First-principles data

(001)-oriented Pb₃Se₂Te surface (Immm), 19.8 Å film | PET-OMat-S (machine-learned potential) | surface energy γ 0.35 J/m^2
Ta₂ScYO₈ (P2), Oᵢ⁰, 24-atom cell, from the pure elements | DFT (PBE) | formation energy E_f 1.34 eV
LaRu2P2 (I4/mmm), (101) surface, 7.5 Å film | r2SCAN meta-GGA | DOS near EF (about ±0.2 eV) 0.728 states/eV per atom
Si₇C₃ (Cm) | DFT (PBEsol) | DOS near EF (about ±0.4 eV) 0.210 states/eV per atom
BaPbSn2F8, sheet | MS2 | calculated maximum gap around the Fermi energy 4.373 eV | calculated HOMO-LUMO energy gap ΔEHL 4.373 eV
ordered In₀.₅Ga₀.₅AlO₃ (Cm), V(O)⁰ (next to 2 Al, 1 Ga and 1 In), 30-atom cell | DFT (PBE) | calculated maximum gap around the Fermi energy 2.347 eV | calculated HOMO-LUMO energy gap ΔEHL 2.347 eV
BiSbTe3, sheet | SCAN | calculated bandgap 0.78 eV
YNiAl (P-62m), (10-10) surface, 6.0 Å film | r2SCAN meta-GGA (remark: doubtful: it includes the strain energy of another functional's geometry) | surface energy γ 1.56 J/m^2
Hf₄C₃N (Pm-3m), B(C), 1 in 12 | DFT (PBEsol) | DOS near EF (about ±0.4 eV) 0.187 states/eV per atom
Bi₃SbTe₆ (Cm), Teᵢ⁰, 30-atom cell | PBE0 | calculated maximum gap around the Fermi energy 1.251 eV | calculated HOMO-LUMO energy gap ΔEHL 1.251 eV
(001)-oriented Ag₂CO₃ surface (P2₁/m), 4.9 Å film | DFT (PBEsol) | E_vac − E_VBM 5.79 eV
(311)-oriented cubic SrF₂ surface (Fm-3m), 10.6 Å film | HSE06@PBE | conduction band minimum below the vacuum level 1.33 eV
Hf2Pd (I4/mmm), (110) surface, 11.5 Å film | DFT (PBE) (remark: doubtful: it includes the strain energy of another functional's geometry) | surface energy γ 1.83 J/m^2
β-GaAlO3 (C2/m), (100) surface, 5.9 Å film | DFT (PBE) | surface energy γ 0.58 J/m^2
HfTi2 (C2/m), (100) surface, 4.8 Å film | DFT (PBEsol) | DOS near EF (about ±0.2 eV) 1.642 states/eV per atom
GeZrO4 (Cmmm), (010) surface, 6.7 Å film | r2SCAN+rVV10 | conduction band minimum below the vacuum level 5.49 eV
(100)-oriented ZrCo₂Si₂ surface (I4/mmm), 3.7 Å film | PET-OMat-S (machine-learned potential) | surface energy γ 2.27 J/m^2
nisbite (NiSb₂) | MACE-MPA-0 (machine-learned potential) | volume 21.6 Å³/atom [experiment: volume = 20.95 Å³/atom (diffraction)]
PbSn₂Ge₅Te₂Se₆ (Cm) | DFT-LDA | electron effective mass m* 0.27 m₀
WGeSi (I4mm), Ga(Ge), 1 in 9 | optB88-vdW (remark: doubtful: it includes the strain energy of another functional's geometry) | substitutional energy -0.29 eV
TiSiC2 (P3m1), Al substituting for Si (site 1 of 2), 1 in 8 | WC (remark: doubtful) | total spin magnetic moment of the cell 0.431 μB | maximum local spin moment 0.048 μB
InTe-I | MACE-MPA-0 (machine-learned potential) | formation energy -0.32 eV/atom [experiment: formation enthalpy = -71.2 kJ/mol (298.15 K, direct synthesis in a calorimetric bomb)]
Al₃B₅N₈ (Cm), C(N) (site 4 of 6), 1 in 16 | DFT-LDA | calculated maximum gap around the Fermi energy 1.830 eV | calculated HOMO-LUMO energy gap ΔEHL 0.000 eV
(11-20)-oriented Zr₂Hf₂CN₃ surface (R3m), 8.1 Å film | DFT (PBEsol) | surface energy γ 3.14 J/m^2